Calculated properties

With PBEsol, we obtain for a sheet of VSnSe4 a lattice constant a of 3.479 Å, a lattice constant b of 6.566 Å, a mean distance to the nearest neighbour of 2.525 Å, a height between the outermost atoms of 3.120 Å, a shortest distance from Se to its first shell of neighbours of 2.474 Å and a longest distance from Se to its first shell of neighbours of 2.717 Å.
Calculations on CN<sub>3</sub>NbW<sub>3</sub> (Cm) (-1.5% (001) biaxial strain) with PBE yield a lattice constant a of 5.639 Å, a lattice constant b of 5.735 Å, a lattice constant c of 5.818 Å, a density of 14.09 g/cm³, a mean distance to the nearest neighbour of 2.175 Å and a shortest distance from Nb to its first shell of neighbours of 2.179 Å.
With PBE, we obtain for O<sub>8</sub>Si<sub>3</sub>Sn (Immm) (-3% (001) biaxial strain) a lattice constant a of 5.518 Å, a lattice constant b of 5.932 Å, a lattice constant c of 6.389 Å, a density of 5.256 g/cm³, a mean distance to the nearest neighbour of 1.774 Å and a shortest distance from O to its first shell of neighbours of 1.717 Å.
Calculations on zirconium niobium nitride (ZrNbN<sub>2</sub>) (P-6m2) (-0.5% (0001) biaxial strain) with PBEsol yield a lattice constant a of 3.027 Å, a lattice constant c of 5.530 Å, a density of 8.028 g/cm³, a mean distance to the nearest neighbour of 2.210 Å, a shortest distance from Zr to its first shell of neighbours of 2.266 Å and a longest distance from Zr to its first shell of neighbours of 2.266 Å.
With PBE, we obtain for Sr2PbO4-type Cd<sub>2</sub>O<sub>4</sub>Sn a lattice constant a of 5.662 Å, a lattice constant b of 10.13 Å, a lattice constant c of 3.248 Å, a density of 7.265 g/cm³, a mean distance to the nearest neighbour of 2.162 Å and a shortest distance from Sn to another atom of 2.085 Å. In the lab, it shows a = 5.546, b = 9.888, c = 3.193 Å (diffraction, on the paper's own axes).
With PBEsol, we obtain for Nd2ZnTiO6 (P4/mmm) (at 15 GPa) a lattice constant a of 3.764 Å, a lattice constant c of 7.672 Å, a density of 7.604 g/cm³, a mean distance to the nearest neighbour of 2.016 Å, a shortest distance from Zn to its first shell of neighbours of 1.882 Å and a longest distance from Zn to its first shell of neighbours of 1.974 Å.
With PBEsol, we obtain for hafnium zirconium carbide (Hf<sub>4</sub>ZrC<sub>5</sub>) (R-3m) a lattice constant a of 3.266 Å, a lattice constant c of 39.99 Å, a density of 11.67 g/cm³, a mean distance to the nearest neighbour of 2.306 Å, a shortest distance from Hf to its first shell of neighbours of 2.302 Å and a longest distance from Hf to its first shell of neighbours of 2.306 Å.
With PBEsol, we obtain for cadmium zinc telluride (Cd<sub>2</sub>ZnTe<sub>3</sub>) (I-4m2) (uniaxially strained by -1% along [001]) a lattice constant a of 4.498 Å, a lattice constant c of 18.96 Å, a density of 5.827 g/cm³, a mean distance to the nearest neighbour of 2.726 Å, a shortest distance from Cd to its first shell of neighbours of 2.794 Å and a longest distance from Cd to its first shell of neighbours of 2.799 Å.
With PBE, we obtain for ScTaInC (P-6m2) (P-6m2 order with 33% unlike pairs) a lattice constant a of 3.236 Å, a lattice constant c of 14.87 Å, a density of 8.689 g/cm³ and a mean distance to the nearest neighbour of 2.441 Å.
Calculations on BaSrHf2O6 (Fm-3m) (-0.5% biaxial strain in the (111) plane) with PBE yield a lattice constant a of 8.354 Å, a density of 7.723 g/cm³, a mean distance to the nearest neighbour of 2.260 Å, a shortest distance from Hf to its first shell of neighbours of 2.089 Å, a longest distance from Hf to its first shell of neighbours of 2.089 Å and a strain normal to the (111) plane of 0.382 %.
With rev-vdW-DF2, we obtain for Al3B5As8 (Pm) a lattice constant a of 8.419 Å, a lattice constant b of 3.487 Å, a lattice constant c of 9.306 Å, a density of 4.468 g/cm³, a mean distance to the nearest neighbour of 2.081 Å and a β of the conventional cell of 92.56 °.
With PBE+U, we obtain for cesium cobalt aluminum fluoride (CsCoAlF<sub>6</sub>) (Imma) a lattice constant a of 7.170 Å, a lattice constant b of 7.360 Å and a lattice constant c of 10.35 Å.